{"compound": "MoN", "space_group": "P63/mmc, #194", "experimental value": "MoN (P63mc): band gap = 0 eV (a metal, no gap)", "method": "PBEsol", "theoretical band gap [eV]": 0.0}
{"compound": "Al15C8InS8", "space_group": "C2, #5", "method": "r2SCANh", "theoretical band gap [eV]": 2.6}
{"compound": "zircon-type LuO4V", "experimental value": "optical gap = 3.76 eV (at an unstated temperature, by optical absorption, on a single crystal)", "method": "DD-r2SCANH with spin-orbit coupling", "theoretical band gap [eV]": 5.5}
{"compound": "ordered Cd0.25Zn0.75S", "space_group": "I-42m, #121", "experimental value": "Cd0.25Zn0.75S (alloy, P63mc): band gap = 3.2 eV (film, optical absorption)", "method": "HSE06", "theoretical band gap [eV]": 2.9}
{"compound": "Cu8S12Si3Ti", "space_group": "P1, #1", "method": "B3LYP", "theoretical band gap [eV]": 2.2}
{"compound": "Br6O4Pr3Ta", "space_group": "P63/m, #176", "method": "HSE06", "remark": "4f levels left out", "theoretical band gap [eV]": 4.1}
{"compound": "zincblende MgS", "method": "DD-RSH-CAM", "theoretical band gap [eV]": 5.6}
{"compound": "hexagonal GaInO3", "experimental value": "GaInO3 (β-Ga2O3 type, C2/m): band gap = 3.3 eV (approximate)", "method": "HSE06", "theoretical band gap [eV]": 3.3}
{"compound": "SrHfN2", "space_group": "P4/nmm", "method": "DD-r2SCANH with spin-orbit coupling", "theoretical band gap [eV]": 3.0}
{"compound": "Ag2MgSiTe4", "space_group": "I-4", "method": "DD-r2SCANH with spin-orbit coupling", "theoretical band gap [eV]": 1.8}
{"compound": "CoHF3", "space_group": "P21/c", "method": "HSE06", "theoretical band gap [eV]": 5.2}
{"compound": "Gd3In3Pd2", "space_group": "P-62m, #189", "method": "r2SCAN", "theoretical band gap [eV]": 0.0}
{"compound": "AgP2SmZn", "space_group": "P3m1, #156", "method": "HSE06", "remark": "4f levels left out", "theoretical band gap [eV]": 0.8}
{"compound": "BiZr4Te3", "space_group": "Pmmn", "method": "r2SCAN", "theoretical band gap [eV]": 0.0}
{"compound": "Y2Rh2In", "space_group": "P4/mbm", "method": "r2SCAN", "theoretical band gap [eV]": 0.0}
{"compound": "Mg2Ir5B2As", "space_group": "P4/mbm", "method": "r2SCAN", "theoretical band gap [eV]": 0.0}